With DFT-LDA, we obtain for Ca3NSb (Pm-3m) a bulk modulus B of 69 GPa.

Calculations on SZO (SrZrO3) (Pnma) with GGA-PBEsol yield a bulk modulus B of 158 GPa. In the lab, SrZrO3 (Pnma) shows a bulk modulus of 157 GPa (powder, quoted from McKnight et al. and Knight and Bull).

Calculations on niobium phosphide (NbP) (P-6m2) with GGA-PBEsol yield a bulk modulus B of 200 GPa. Experimentally, NbP (I41md) has a bulk modulus of 207 GPa (synchrotron XRD in a diamond anvil cell).

With GGA-PBEsol, we obtain for MnNi3Al2 (P4/mmm) a bulk modulus B of 171 GPa.

With MACE-MPA-0 (machine-learned potential), we obtain for aluminum antimonide (AlSb) a bulk modulus B of 54 GPa. Experimentally, AlSb (F-43m) has a bulk modulus of 58 GPa (zincblende).

With GGA-PBE, we obtain for hafnium carbide (HfC) (Fm-3m) (fixed NbC cell) a bulk modulus B of 363 GPa. As measured, unstrained HfC (Fm-3m) has a bulk modulus of 242 GPa (room-temperature experiment of Brown et al. 1966).

With SevenNet-0 (machine-learned potential), we obtain for AuCr2GaO4 (C2/m) (remark: not the ground state) a bulk modulus B of 113 GPa.

With GGA-PBEsol, we obtain for RbMg4ScAs4 (P2/m) a bulk modulus B of 51 GPa.

With GGA-PBE, we obtain for yttrium niobate (YNbO4) (Cmmm) a bulk modulus B of 168 GPa.

With PET-OMat-S (machine-learned potential), we obtain for Fe2Ni3Pt3 (Pmmm) a bulk modulus B of 182 GPa.

Calculations on t-selenium with GGA-PBE yield a bulk modulus B of 9 GPa. In experiments on Se (P3221), the bulk modulus is 7.9 GPa (hexagonal, piston displacement).

With EAM (force field), we obtain for Co3Cu (P4/mmm) a bulk modulus B of 158 GPa.

Calculations on Sn3Si7 (R3m) with DFT-LDA yield a bulk modulus B of 76 GPa.

Calculations on Au (Fm-3m) with r²SCAN yield a bulk modulus B of 154 GPa. When it is measured, the bulk modulus is 166 GPa (298 K).

Calculations on wurtzite LiBr (P63mc) with GGA-PBEsol yield a bulk modulus B of 21 GPa. In the lab, LiBr (NaCl structure, Fm-3m) shows a bulk modulus of 24.27 GPa (Murnaghan fit to 45 kbar, piston displacement compression).

With PET-MAD-S 1.6 (machine-learned potential), we obtain for Sn3GeSi2N8 (Pm) a bulk modulus B of 110 GPa.

Calculations on InGaAlSb3 (P3m1) with PET-MAD-S 1.6+D3(BJ) (machine-learned potential) yield a bulk modulus B of 48 GPa.

With r²SCAN, we obtain for AuCu3-type Tl3Y a bulk modulus B of 56 GPa.

Calculations on chalcopyrite cadmium tin arsenide with r²SCAN yield a bulk modulus B of 55 GPa.

With PBE+D3(BJ), we obtain for S5Sc2Zn2 (P-3m1) a bulk modulus B of 56 GPa.

Calculations on LaVZn2 (P4/mmm) with PET-OMat-S (machine-learned potential) (remark: not the ground state) yield a bulk modulus B of 54 GPa.

With MACE-MPA-0 (machine-learned potential), we obtain for AlFeMnNi (F-43m) a bulk modulus B of 157 GPa.

With SevenNet-l3i5+D3(BJ) (machine-learned potential), we obtain for Sn2ZnO3 (Cmm2) a bulk modulus B of 30 GPa.

Calculations on IPSn (Cm) with PET-MAD-S 1.6+D3(BJ) (machine-learned potential) yield a bulk modulus B of 26 GPa.

With PET-OMat-S (machine-learned potential), we obtain for MgPb2SSe2 (P-3m1) a bulk modulus B of 51 GPa.

Calculations on bcc iron with GGA-PBE yield a bulk modulus B of 197 GPa. In experiments on it, the bulk modulus is 168 GPa.

With PET-OMAD-S (machine-learned potential), we obtain for ordered Ta0.5Nb0.5N (P-6m2) a bulk modulus B of 305 GPa.

Calculations on cubic chromium nitride with GGA-PBE (remark: not the ground state; doubtful) yield a bulk modulus B of 198 GPa. Experimentally, it has a bulk modulus of 257 GPa (powder, 300 K, synchrotron X-ray diffraction in a large-volume press).

With PET-OMat-S (machine-learned potential), we obtain for BInNSb (R3m) a bulk modulus B of 83 GPa.

With PET-OMat-S+D3(BJ) (machine-learned potential), we obtain for vanadium diiodide (VI2) (P-3m1) a bulk modulus B of 23 GPa. In experiments on it, the bulk modulus is 27.4 GPa.

Calculations on Ba2LaO6Sb (Fm-3m) with MACE-MPA-0+D3(BJ) (machine-learned potential) yield a bulk modulus B of 122 GPa.

Calculations on HgSeTeZn (P3m1) with GGA-PBE yield a bulk modulus B of 41 GPa.